| compound | space group | system | method | result | measured |
|---|---|---|---|---|---|
| TaWS4 | P-6m2 | In substituting for Ta, 1 in 4 | PBE+D3(BJ) | lattice parameter a 3.257 Å; lattice parameter c 12.06 Å; average bond length at the dopant site (6 nearest neighbors) 2.570 Å; ΔV$_{atom}$/V$_{atom}$ 2.098 % | - |
| PtHfS$_2$Se$_2$ | #6 | Br$_\text{Se}$ (next to 2 Hf and 1 Pt), 1 in every 8 substituted | r2SCAN+D3(BJ) | lattice parameter a 5.988 Å; unit-cell edge length b 3.653 Å; lattice parameter c 6.030 Å; average bond length at the dopant site (3 nearest neighbors) 2.846 Å; ΔV$_{atom}$/V$_{atom}$ 0.757 % | - |
| W$_2$Ta$_2$CN$_3$ | #156 | Se$_\text{N}$ (next to 6 W), 1 in every 12 substituted | DFT (PBEsol) | lattice parameter a 2.946 Å; lattice parameter c 11.55 Å; average bond length at the dopant site (6 nearest neighbors) 2.378 Å; ΔV$_{atom}$/V$_{atom}$ 3.977 % | - |
| Sc$_5$GaN$_6$ | #187 | - | DFT (r2SCAN) | lattice parameter a 3.682 Å; lattice parameter c 13.40 Å | - |
| α-gallium trifluoride | - | - | DFT (PBE) | lattice parameter a 5.096 Å; lattice parameter c 13.38 Å | a = 5, c = 12.97 Å (VF3 type) |
| Bi$_2$S$_3$ (bismuth(III) sulfide) | #12 | - | PBE+D3(BJ) | lattice parameter a 6.950 Å; unit-cell edge length b 4.013 Å; lattice parameter c 9.423 Å; crystallographic density D$_x$ 6.703 g cm⁻³; mean nearest-neighbour (NN) spacing 2.777 Å; average distance between S and its 3 nearest neighbours 2.809 Å | Bi2S3 (bismuthinite, Pnma): density 6.781 g/cm³ (native mineral, specific gravity) |
| BaTi2As2O | P4/mmm | - | DFT (PBEsol) | lattice parameter a 4.006 Å; lattice parameter c 7.235 Å | a = 4.046, c = 7.272 Å (powder) |
| MoWS$_2$Se$_2$ | #6 | - | r2SCAN+D3(BJ) | lattice parameter a 5.608 Å; unit-cell edge length b 3.237 Å; lattice parameter c 6.601 Å; crystallographic density D$_x$ 7.251 g cm⁻³; mean nearest-neighbour (NN) spacing 2.444 Å; conventional unit cell angle β 106.5 ° | - |